DFT results

Al8P7As (R3m) was studied in MACE-MPA-0 (machine-learned potential), where its formation energy equals -0.61 eV/atom.
ZrPtAs2Br2 (Pm) (on the lattice of ZrPtP2Br2) was studied in rVV10, where its computed band gap equals 0.00 eV.
Within MACE-MPA-0 (machine-learned potential), Al₂PAs (P4̄m2, no. 115) is found to have a volume of 21.9 Å³/atom.
Within DFT-LDA, MoCoSi (F4̄3m, no. 216) is found to have a density of states within about 0.2 eV of the Fermi level of 1.461 states/eV per atom, a mean Fermi velocity of 1.858 10⁵ m/s and a largest spin moment on one atom of 0.000 μB.
Within HSEsol, K₂MoCl₆ (Fm3̄m, no. 225) is found to have a largest spin moment on one atom of 1.766 μB.
Within PBEsol+D3, Ga₂AlAs₃ (P3m1, no. 156) is found to have a mean electron effective mass of 0.05 m_e.
AuSn8Sb (C222) (-1.6% biaxial strain in the (001) plane) was studied in GGA-PBE, where its energy relative to the unstrained cell equals 2.081 meV/atom and its mean in-plane stress, positive in tension equals -0.637 GPa.
SnSi₇C₈ (P3m1, no. 156) was studied in RPBE (remark: doubtful: it includes the strain energy of another functional's geometry), where its formation energy equals 0.00 eV/atom.
Hg4GaVO8 (F222) (+1.8% shear strain between [001] and [010]) was studied in vdW-DF-C09 (remark: doubtful: the differences between the cells may be largely numerical noise or rounding), where its hole mass (harmonic mean over directions) equals 2.565 m_e.
PtRu₂GaAl₂ (Cmmm, no. 65) was studied in GGA-PBE, where its density of states at the Fermi level equals 0.220 states/eV per atom.
Within GGA-PBEsol, Y₂InN₃ (P3̄m1, no. 164) (remark: doubtful: it includes the strain energy of another functional's geometry) is found to have a formation energy of -1.21 eV/atom.
Y₂MnCoO₆ (P6̄m2, no. 187) was studied in r2SCAN meta-GGA (remark: not the ground state), where its net magnetic moment equals 0.78 μB/atom.
Within PBE0@PBE, cubic ZnS (uniaxially strained by +1.6% along [001], zero transverse strain) is found to have a computed band gap of 3.80 eV. Experimentally, unstrained ZnS (sphalerite, F-43m) has a band gap of 3.6 eV.
Mn2PtNi5 (P4/mmm) was studied in AM05, where its volume equals 11.4 Å³/atom.
Within GGA-PBEsol, MgAl2O4 (Imma) is found to have a density of 3.614 g/cm³, a mean distance to the nearest neighbour of 1.847 Å, a lattice constant a of 5.661 Å, a lattice constant b of 5.730 Å, a lattice constant c of 8.062 Å and a shortest distance from Al to another atom of 1.785 Å. In the lab, MgAl2O4 (spinel, Fd-3m) shows a density of 3.58 g/cm³.
Within r2SCAN meta-GGA, FeNi₃ (P4/mmm, no. 123) is found to have a volume of 10.9 Å³/atom. In experiments on FeNi3 (Pm-3m), the volume is 11.14 Å³/atom (diffraction).
Within GGA-PBE, In₂Ga₃As₅ (R3m, no. 160) is found to have a volume of 26.1 Å³/atom.
SiGe (Imm2, no. 44) (-1% isotropic strain within the (001) plane) was studied in Tersoff (force field), where its lowest optical phonon at the zone centre (negative if imaginary) equals 113.7 cm⁻¹.
AlH₃ (Pnnm, no. 58) (uniaxially strained by +2% along [100], zero transverse strain) was studied in HSE06@PBE, where its computed smallest direct gap equals 4.387 eV. Measurements on unstrained AlH3 (R-3c) find an optical gap of 3.72 eV (powder, UV-vis diffuse reflectance absorption edge).
Within GGA-PBE, HoCo6Ga6 (Immm) is found to have a lattice constant a of 5.045 Å, a lattice constant b of 8.169 Å and a lattice constant c of 8.619 Å.
Ni₂GeSi (Pmc2₁, no. 26) was studied in DFT-LDA, where its formation energy equals -0.48 eV/atom.
Within r2SCAN meta-GGA, Hf₃Ge₂SiN₈ (Pm, no. 6) is found to have a mean distance from the Hf site to its 4 nearest neighbours of 2.030 Å.
Within GGA-PBE, YLuSe₂F₂ (R3̄m, no. 166) (-1.6% isotropic strain within the (0001) plane) is found to have a mean electron effective mass of 0.49 m_e.
Within GGA-PBEsol, InFe3O6 (R3) is found to have a volume of 10.4 Å³/atom.